{"formula": "Mn7V2O10", "sg": "P-1", "xc": "r2SCAN+U", "density [g/cm3]": 5.13, "energy relative to competing phases [meV per atom]": 59}
{"formula": "Ni2Be2As", "sg": "P-3m1", "xc": "PBE", "density [g/cm3]": 6.13, "energy of cohesion [eV/atom]": 3.93, "density of states at the Fermi level [per eV per atom]": 0.48}
{"formula": "orthorhombic CdZnNCl", "sg": "Pmm2", "xc": "r2SCAN", "formation energy from the elements [eV/atom]": -0.4}
{"formula": "TlFe2F7", "sg": "Pmc21", "xc": "r2SCAN+U", "density [g/cm3]": 5.23}
{"formula": "Rb2Ti2O5", "sg": "C2/c", "xc": "r2SCAN+U", "formation energy from the elements [eV/atom]": -2.8}
{"formula": "tetragonal CsLiCl2 (cesium lithium chloride)", "sg": "P4/nmm", "xc": "r2SCAN+rVV10", "density [g/cm3]": 3.16, "energy relative to competing phases [meV per atom]": 3, "energy of cohesion [eV/atom]": 3.49}
{"formula": "tetragonal W-Rh-Pt-Zn compound WRh6Pt2Zn", "sg": "P4/mmm", "xc": "r2SCAN", "density [g/cm3]": 14.70, "energy of cohesion [eV/atom]": 5.56, "density of states at the Fermi level [per eV per atom]": 0.85}
{"formula": "orthorhombic Li4TiO4 (lithium titanium oxide)", "sg": "Fmm2", "xc": "r2SCAN", "magnetization M [μ_B/atom]": 0.0}
{"formula": "hexagonal Pr-Ni compound PrNi5", "sg": "P6/mmm", "xc": "r2SCAN", "atomic volume [Å³ per atom]": 14, "experiment": "volume 14.12 Å³/atom (diffraction)"}
{"formula": "CsAlTeS", "sg": "Ima2", "xc": "HSEsol", "atomic volume [Å³ per atom]": 32}
{"formula": "tetragonal Hf2GeH", "sg": "I4/mcm", "xc": "r2SCAN", "atomic volume [Å³ per atom]": 15}
{"formula": "Ge2SiO6", "sg": "Fdd2", "xc": "PBE", "formation energy from the elements [eV/atom]": -2.0}
{"formula": "rhombohedral PdPt2Te4 (palladium platinum telluride)", "sg": "R-3m", "xc": "r2SCAN+rVV10", "magnetization M [μ_B/atom]": 0.0}
{"formula": "AgIn5Po8", "sg": "C2", "case": "no spin", "xc": "r2SCAN+rVV10", "atomic volume [Å³ per atom]": 37}
{"formula": "kotulskite (PdTe)", "case": "compare: mixture", "xc": "PBEsol", "GGA-PBEsol atomic volume [Å³ per atom]": 21.02, "E_f (PBEsol) [eV/atom]": -0.379, "experiment": "volume 21.17 Å³/atom (diffraction), formation enthalpy -37.7 kJ/mol (kotulskite, 298.15 K)"}
{"formula": "Ag2CrF6", "sg": "P42/mnm", "xc": "r2SCAN+U", "maximum on-site magnetic moment [μB]": 2.26, "magnetization [T]": 0.18, "magnitude of the spin polarization at the Fermi level [%]": 100, "ferromagnetic stabilization energy relative to the lowest competing magnetic order [meV per magnetic atom]": 39}